InTaO4 (#216); vdW-DF2 (remark: without LO-TO splitting); top zone-centre optical mode: 951 cm-1 [experiment: InTaO4 (P2/c): highest zone-centre phonon = 829 cm⁻¹ (powder, Raman scattering)]
L12 TaCo3 (#221), (111) in-plane biaxial strain of +2.4%, no out-of-plane cell relaxation; EAM (force field) (remark: without LO-TO splitting); top zone-centre optical mode: 261 cm-1
Ag2Zn2AlGaTe6 (#1), at p = 6 GPa; hybrid DFT (HSE06) (remark: without LO-TO splitting); top zone-centre optical mode: 369 cm-1
In3Ga2As2Sb3 (#160); DFT (r2SCAN) (remark: without LO-TO splitting); top zone-centre optical mode: 246 cm-1